Computed values

## In5P3S3 (Pmm2, orthorhombic)
r²SCAN+rVV10 results
bulk modulus K: 43 GPa

## CaCu3Ru4O12 (Im-3)
r2SCAN meta-GGA results
site magnetic moment (max.): 0.94 μB
net magnetization: 0.29 T
absolute spin polarisation at the Fermi level: 100 %

## (101)-oriented LaIrCu surface (Imma, orthorhombic)
r2SCAN meta-GGA results
remark: perhaps lowered by a distortion
surface formation energy: 1.2 J m-2

## Nd4ZrN5 (I4, tetragonal)
r2SCAN meta-GGA results
D_calc: 7.63 g cm⁻³
ΔE vs. competing phases: 12 meV atom⁻¹
electronic DOS g(E_F): 0.17 per eV per atom

## Sc2MgAl5 (P4/mmm, tetragonal)
r2SCAN meta-GGA results
E_f: -0.4 eV/atom

## LiIn5S8 (F-43m, cubic)
HSE06 hybrid DFT results
theoretical direct gap E_g^dir: 1.66 eV

## InAlN2 (P1, triclinic), NSP calculation
r2SCAN meta-GGA results
D_calc: 5.53 g cm⁻³
cohesive energy per atom: 4.71 eV/atom

## PrOS (Cmce), gap: HSE06, wavelength: 589, thickness: 500
r2SCAN meta-GGA results
remark: 4f levels left out
theoretical E_P at the smallest direct gap: 0.12 eV

## SrGdBi (I4/mmm)
GGA-PBEsol results
theoretical energy gap: 0.0 eV

## CaBiO3 (R3, rhombohedral)
r²SCAN for the defects, against the other code's G0W0 band edges results
p-type doping limit above the G0W0 VBM: 1.31 eV
n-type doping limit below the G0W0 CBM: 1.68 eV

## CuPt5S8 (F-43m), (211) surface
GGA-PBEsol results
remark: perhaps lowered by a distortion
surface formation energy: 0.8 J m-2

## Cs3Zn2F7 (I4/mmm, tetragonal)
r2SCAN meta-GGA results
mean atomic volume: 17 A^3/atom

## Pt2S3 (R-3m)
r²SCAN+D4 results
shear elastic modulus: 37 GPa
elastic modulus (E): 90 GPa

## (113)-oriented ScCo2Ni2InSn2 surface (P-4m2, tetragonal)
r2SCAN meta-GGA results
work function φ: 4.0 eV

## Cu3PtO6 (Cmmm, orthorhombic)
r2SCAN meta-GGA results
site magnetic moment (max.): 0.77 μB
net magnetization: 0.00 T
absolute spin polarisation at the Fermi level: 0.00 %
E(lowest non-FM order) − E(FM): -11 meV per magnetic atom

## CaMgSi (Pnma), (112) surface
r2SCAN meta-GGA results
surface formation energy: 0.9 J m-2

## K6Si2O7 (P21/c)
r²SCAN+rVV10 results
bulk modulus K: 49 GPa

## MgMnTi2O6 (R3, rhombohedral)
HSE06 hybrid DFT results
site magnetic moment (max.): 4.16 μB
net magnetization: 0.00 T
E(lowest non-FM order) − E(FM): -3 meV per magnetic atom

## In16BAs15 (I-43m, cubic)
r²SCAN+rVV10 results
bulk modulus K: 60 GPa

## Rb5YO4 (Pbca, orthorhombic)
r2SCAN meta-GGA results
D_calc: 3.88 g cm⁻³
ΔE vs. competing phases: 12 meV atom⁻¹
cohesive energy per atom: 3.73 eV/atom

## Ca16LaMo15O48 (P1, triclinic)
r²SCAN+U results
mean atomic volume: 12 A^3/atom

## Ba2Rh3 (Cmce, orthorhombic)
r2SCAN meta-GGA results
net spin moment: 0.0 μB per atom

## IrTeI (Pmmn, orthorhombic)
r²SCAN+rVV10 results
D_calc: 8.66 g cm⁻³
cohesive energy per atom: 4.07 eV/atom
electronic DOS g(E_F): 0.129 per eV per atom

## Hf2GaSb3 (P-4m2, tetragonal)
r2SCAN meta-GGA results
elongation of the Wulff shape: 1
flatness of the Wulff construction: 1.2
fractional area of the dominant set of symmetry-equivalent faces on the Wulff polyhedron: 23.6 %
weighted surface energy of the Wulff shape: 1.02 J m-2
E_f of a 5 nm nanoparticle: -0.333 eV/atom
ECS sphericity: 0.95

## (33-1)-oriented Zn3SeS2 surface (Cc, monoclinic)
r2SCAN meta-GGA results
surface formation energy: 0.5 J m-2

## CaLaIn (P6_3/mmc, hexagonal)
r2SCAN meta-GGA results
shear elastic modulus: 27 GPa
elastic modulus (E): 65 GPa

## CuPt-ordered Ga2AsP (R3m, rhombohedral)
G0W0 with spin-orbit coupling results
theoretical energy gap: 1.9 eV
measured: Ga2AsP (alloy, F-43m): band gap = 2.0 eV (300 K)

## (001)-oriented Ce2CdSb4 surface (P-4m2, tetragonal)
r²SCAN+rVV10 results
surface formation energy: 0.9 J m-2

## (20-21)-oriented Re2B3 surface (P6_3/mmc, hexagonal)
r2SCAN meta-GGA results
surface formation energy: 3.6 J m-2

## (10-10)-oriented PrPdZn surface (P-62m, hexagonal)
r2SCAN meta-GGA results
surface formation energy: 1.1 J m-2

## La2TeI2 (R-3m, rhombohedral)
r²SCAN+D4 results
D_calc: 5.58 g cm⁻³
ΔE vs. competing phases: -8 meV atom⁻¹
electronic DOS g(E_F): 0.51 per eV per atom

## ScZrOs2 (Fm-3m, cubic)
r2SCAN meta-GGA results
E_f: -0.6 eV/atom